| Crystal | Space group | Functional | Bulk modulus [GPa] | measured |
|---|---|---|---|---|
| hexagonal V₂SiAs | P-6m2 | PBEsol | 168 | - |
| TlAcO3 | P21/m | r2SCAN | 88 | - |
| triclinic Y₃Cu₈MgO₁₆ | P1 | r2SCAN+U | 160 | - |
| monoclinic Cd₂ZnAsI₃ | Pm | r2SCAN+rVV10 | 21 | - |
| orthorhombic rubidium phosphate (Rb₃PO₄) | Pnma | r2SCAN | 38 | - |
| NiAs2O6 | P-31m | r2SCAN+U | 175 | - |
| monoclinic Lu₄HfTi₃O₁₄ | Cm | r2SCAN+U | 165 | - |
| hexagonal Tc₂Os₃C | P6₃/mmc | r2SCAN | 375 | - |
| tetragonal Zr₂Nb₅In | P4/mmm | r2SCAN | 135 | - |
| orthorhombic Nb₂MoTcB₆ | Amm2 | r2SCAN | 307 | - |
| hexagonal Li₂CuAs | P6₃/mmc | r2SCAN | 57 | - |
| TlGaGeSiO6 | I41/a | r2SCAN | 49 | - |
| trigonal ScSiS | P3m1 | PBEsol | 102 | - |
| monoclinic K₂Cu₂(SeO₃)₃ | C2/m | r2SCAN+U | 55 | - |
| GaAlH4S2BrCl5 | P1 | r2SCAN+rVV10 | 10 | - |
| rhombohedral LaOs₃IrSb₁₂ | R-3 | r2SCAN | 112 | - |
| hexagonal Mg₆B₂N | P-6m2 | PBEsol | 66 | - |
| monoclinic (OF₂)(PF₅) | Pm | r2SCAN+rVV10 | 9 | - |
| triclinic Sn₂GeTa₄O₁₃ | P1 | PBEsol | 107 | - |
| CdI2-type silicon disulfide | - | r2SCAN+rVV10 | 46 | - |
| MgCd2Sb2 | P-3m1 | r2SCAN | 47 | - |
| orthorhombic MgZnSiO₄ | Imma | r2SCAN | 201 | - |
| cubic ZrRuOsSn | F-43m | r2SCAN+rVV10 | 226 | - |
| tetragonal Sc₈O₅N | P4/mmm | PBEsol | 157 | - |
| trigonal ZnGeS₂ | P3m1 | r2SCAN | 54 | - |
| monoclinic calcium orthovanadate (Ca₃V₂O₈) | C2/c | r2SCAN+U | 87 | Ca3V2O8 (trigonal whitlockite-related, R3c): bulk modulus = 69 GPa (296 K, high-pressure synchrotron powder XRD) |
| HfBi6Te2 | P-3m1 | r2SCAN+rVV10 | 28 | - |
| triclinic WMoO₆ | P-1 | r2SCAN+U | 38 | - |
| tetragonal Nb₃W | P4/mmm | r2SCAN | 202 | - |
| orthorhombic Ti₅Si₄ | Pnma | r2SCAN | 150 | - |
| orthorhombic calcium metaniobate (CaNb₂O₆) | Pbcn | r2SCAN | 108 | - |
| rhombohedral Tm₃O₄F | R-3m | r2SCAN | 163 | - |